Calculated properties

ordered Mg0.5Zn0.5O in No. 123 by WC -> calculated direct band gap 2.899 eV [measured: Mg0.5Zn0.5O (alloy, P63mc): band gap 4.5 eV (film)]
MoNbW2 in No. 2 by LDA -> DOS near E_F (about ±0.4 eV) 0.466 states/eV per atom
MgS2Se2Zn3 in No. 160 by HSE -> calculated band gap E_g 2.6 eV
Al3As8Ga4In in No. 160 by r²SCAN -> calculated band gap E_g 0.8 eV
Hg2MgS6Zn3 in No. 8 by r²SCAN+rVV10 -> direction-averaged hole mass m_h (harmonic mean) 0.450 mₑ
AgCl6Cu in No. 149 by mTASK -> DOS near E_F (about ±0.2 eV) 0.693 states/eV per atom
pyrite-type MgO2, -1% biaxial strain parallel to (001) by RS-DDH -> calculated band gap E_g 8.2 eV [measured: MgO2 (Pa-3): optical gap 4.41 eV (nanostructure, UV-Vis absorption)]
ZrCu2Hg in Fm-3m, on the lattice of ZrCu2Zn by PBEsol+SOC -> calculated band gap E_g 0.0 eV
CuSi2Ti in No. 129 by r²SCAN+SOC -> DOS near E_F (about ±0.2 eV) 0.468 states/eV per atom
HfSi in No. 63 by GGA-PBEsol -> cell volume per atom 17 Å3/atom [measured: HfSi (Pnma): volume 16.97 Å³/atom (diffraction)]
Ge3Si2C in I-4m2 by GFN1-xTB (tight binding) -> wavenumber of the lowest-lying optical phonon at the Brillouin zone centre (negative if imaginary) 63.22 1/cm
Al4As2InP3 in No. 44, -2.4% biaxial strain parallel to (001) by DD-r²SCANH -> calculated direct band gap 2.621 eV
AlAs3In5Sb3 in No. 156 by LDA -> E_f -0.2 eV atom⁻¹
Al3Bi2Ga2P3 in No. 44 by PET-OMAD-S (machine-learned potential) -> wavenumber of the lowest-lying optical phonon at the Brillouin zone centre (negative if imaginary) 43.30 1/cm, lattice thermal conductivity at 300 K, averaged over x, y and z 8.837 W/m·K, average lattice thermal conductivity of the isotopically pure crystal at 300 K 8.866 W/m·K
In2Al2N3As in Cmm2, at 3 GPa by r²SCAN -> longest N–neighbour distance in the first coordination sphere 2.199 Å, relative volume change -2.200 %
Cs3I2N6Rb in No. 75 by DD-RSH-CAM -> calculated band gap E_g 6.9 eV
C3HfTi2 in No. 164 by WC -> DOS near E_F (about ±0.4 eV) 0.142 states/eV per atom
BeAg2SnS4 in I-42m by LDA -> bulk modulus 78 GPa
Te2W in No. 160 by HSE -> calculated band gap E_g 1.4 eV [measured: Te2W (1T', 6-layer polytype): band gap 0.06 eV (quantum spin Hall monolayer on bilayer graphene/6H-SiC, ARPES)]
IrMo2Zn in No. 123, lattice parameters set to Fe2IrZn values by GGA-PBEsol -> wavenumber of the lowest-lying optical phonon at the Brillouin zone centre (negative if imaginary) 132.7 1/cm
AlGa2Mo3Sb3 in No. 42, -1.6% biaxial strain parallel to (100) by r²SCAN -> DOS near E_F (about ±0.2 eV) 0.098 states/eV per atom, strain energy 10.83 meV/atom, mean in-plane stress σ_∥ (positive = tensile) -6.598 GPa
AgBaO2 in No. 63 by GGA-PBEsol -> DOS near E_F (about ±0.2 eV) 0.784 states/eV per atom
AuCl2IRb4 in No. 10 by GGA-PBEsol (remark: doubtful) -> direction-averaged hole mass m_h (harmonic mean) 1.796 mₑ
IrSb in No. 194, uniaxial strain ∥ [1-100]: +1.2% by MACE-MPA-0 (machine-learned potential) (remark: without LO-TO splitting) -> highest phonon wavenumber at q = 0 (without LO–TO splitting) 170 1/cm
As2BrCClSr2 in No. 8, uniaxial strain ∥ [010]: -0.5% by GGA-PBEsol -> cell volume per atom 28 Å3/atom
Na2Ag2Br3I in P4/mmm by r²SCAN+SOC (remark: doubtful: the cell and its end members may not have kept one structure) -> energy of mixing ΔE_mix (reference states: Na4Br3I and Ag4Br3I, both in space group Pm-3m) 17.77 meV/atom
cubic InN, +0.8% biaxial strain parallel to (001) by r²SCAN -> calculated density 6.795 g/cm³, average nearest-neighbour interatomic distance 2.171 Å, shortest N–neighbor distance in the first coordination shell 2.171 Å, longest N–neighbour distance in the first coordination sphere 2.171 Å, perpendicular strain ε_⊥ along the (001) normal -1.100 % [measured: unstrained InN (cubic, F-43m): density 6.97 g/cm³ (X-ray)]
Cu2O4Si in No. 122 by r²SCAN -> cell volume per atom 11 Å3/atom
F6SrTh in No. 148 by HSE -> cell volume per atom 25 Å3/atom
Rb2InBiI6 in R3 by LDA (remark: doubtful: it includes the strain energy of another functional's geometry) -> E_f -1.2 eV atom⁻¹
Ba2AlBiO6 in Fm-3m by SCAN (remark: doubtful) -> direction-averaged hole mass m_h (harmonic mean) 0.994 mₑ
Mo3Ti in No. 123 by PET-OMAD-S (machine-learned potential) (remark: without LO-TO splitting) -> highest phonon wavenumber at q = 0 (without LO–TO splitting) 292 1/cm